W3Ta3Co7 in R3m was studied in PET-OMat-S (machine-learned potential), where its frequency of the lowest Γ-point optical mode (negative values denote imaginary frequencies) equals 66.39 cm⁻¹.
In the lab, HfO2 (P21/c) shows a bulk modulus of 195 GPa (X-ray diffraction under pressure). Within DFT-PBE, monoclinic hafnium(IV) oxide is found to have a compression modulus of 198 GPa.
ordered PbS₀.₅Se₀.₅ in Fd-3m was studied in DFT (LDA) (remark: doubtful: it includes the strain energy of another functional's geometry), where its total energy with respect to the Pmm2-ordered phase equals -13.18 meV per atom.
Hf₃SnS₈ in P-3m1 (biaxial ε_∥ = +3%, (0001) plane) was studied in PBE+D3(BJ), where its strain component in the direction normal to (0001) equals -1.515 %.
CoNiO₂ in P2/m was studied in DFT-PBE (remark: doubtful), where its formation energy per atom equals -0.62 eV/atom.
Within DFT-PBEsol, alpha-LiMgP is found to have a static ε_r of 11.5.
Within PET-OMAD-S (machine-learned potential), a sheet of Ga2SeS (+4.5% biaxial strain in its plane) is found to have a frequency of the lowest Γ-point optical mode (negative values denote imaginary frequencies) of 60.19 cm⁻¹.
Zr₄Nb₂C₃N₃ in P3m1 was studied in DFT-PBE, where its computed E_gap equals 0.00 eV.
Within SevenNet-0 (machine-learned potential), Ru₂PtCuAl₂ in P4mm (remark: not the ground state) is found to have a stiffness matrix element C44 of 63.15 GPa, a Poisson's ratio from the Hill-averaged bulk and shear moduli of 0.421, a longitudinal acoustic velocity (polycrystalline average) of 5.162 km s⁻¹, a polycrystalline transverse sound velocity of 1.901 km s⁻¹ and an elastic Debye temperature θ_D of 269.3 K.
Within DFT-PBEsol, Cu4Ga2O7 in P63/mmc is found to have an atomic volume of 10.9 A^3/atom.
Within SevenNet-l3i5 (machine-learned potential), Bi2PbSnO6 in R-3 is found to have a formation energy per atom of -1.28 eV/atom.
MoSeTe in P-6m2 was studied in DFT-PBEsol (remark: doubtful: it includes the strain energy of another functional's geometry), where its formation energy per atom equals -0.49 eV/atom.
Within SevenNet-l3i5 (machine-learned potential), CaNi₂Si₂ in I4/mmm is found to have a frequency of the lowest Γ-point optical mode (negative values denote imaginary frequencies) of 115.0 cm⁻¹.
Ni3Au5 in P4mm was studied in DFT-PBE, where its unit-cell edge length a equals 2.915 Å, its c equals 14.39 Å, its calculated density equals 15.76 g/cc and its average nearest-neighbor distance equals 2.636 Å.
NiCu4 in C2/m was studied in MEAM (force field), where its atomic volume equals 11.6 A^3/atom.
Within r2SCAN+rVV10, Cu3Au-type HfIr₃ is found to have a stiffness matrix element C44 of 232.3 GPa, a Poisson's ratio from the Hill-averaged bulk and shear moduli of 0.263, a longitudinal acoustic velocity (polycrystalline average) of 5.125 km s⁻¹, a polycrystalline transverse sound velocity of 2.906 km s⁻¹ and an elastic Debye temperature θ_D of 388.7 K.
Be₅Pd in F-43m was studied in BLYP, where its atomic volume equals 9.1 A^3/atom.
Within SevenNet-0 (machine-learned potential), Ba2F3Cl in R3m is found to have a compression modulus of 34 GPa.
Li₂ZrMoO₄ in P-6m2 (biaxial ε_∥ = -3%, (0001) plane) was studied in DFT-PBEsol, where its unit-cell edge length a equals 2.845 Å, its c equals 10.68 Å, its calculated density equals 5.878 g/cc, its average nearest-neighbor distance equals 2.041 Å, its shortest bond length from Zr to its first coordination sphere equals 2.179 Å and its longest Zr–neighbour distance in the first coordination sphere equals 2.179 Å.
Within DFT-PBE, Ti₂MoN₃ in P-3m1 (5 GPa) is found to have a computed E_gap of 0.00 eV.
Within DFT-PBEsol, Sc2AsN in Cm is found to have an average Sc-site bond length (first coordination sphere) of 2.125 Å.
NaCrO2 in C2/m was studied in PW91, where its largest local spin magnetic moment μ_spin equals 2.663 μ_B.
WCr₂B₃ in C2/m was studied in DFT-PBE, where its density of states within about 0.4 eV of the Fermi energy equals 0.616 states/eV per atom.
In the lab, Cu (Fm-3m) at ambient pressure shows a volume of 11.81 Å³/atom (diffraction). Within ADP (force field), copper in I4/mmm (9 GPa) is found to have an atomic volume of 11.1 A^3/atom.
Within PET-OMat-S (machine-learned potential), In4AlSb4As in Imm2 is found to have a formation energy per atom of -0.13 eV/atom.
Within DFT-PBEsol, InAlO3 in R32 (+1.5% uniaxial strain along [0001]) is found to have an effective mass of electrons of 0.26 m_e.
AlB₇P₈ in P-6m2 was studied in PET-MAD-S 1.6 (machine-learned potential) (remark: doubtful: it includes the strain energy of another functional's geometry), where its formation energy per atom equals 0.05 eV/atom.
Experimentally, MgF2 (P42/mnm) has a volume of 10.88 Å³/atom (diffraction). rutile magnesium difluoride in P4₂/mnm was studied in MACE-MPA-0 (machine-learned potential), where its atomic volume equals 11.4 A^3/atom.
Experimentally, Co (Fm-3m) at ambient pressure has a volume of 11.13 Å³/atom (291 K, diffraction). Within EAM (force field), cobalt metal in Fm-3m (5 GPa) is found to have an atomic volume of 10.9 A^3/atom.
Within PET-MAD-S 1.6 (machine-learned potential), TiVCN in P4/mmm is found to have a formation energy per atom of -1.24 eV/atom.
Within DFT-PBEsol, ordered ZnS₀.₅Se₀.₅ in R3m is found to have a formation energy per atom of -0.73 eV/atom.
ordered Hf₀.₅Ti₀.₅Si in P2₁/m (uniaxial strain ε = -2.4% along [100]) was studied in LAK, where its computed E_gap equals 0.00 eV.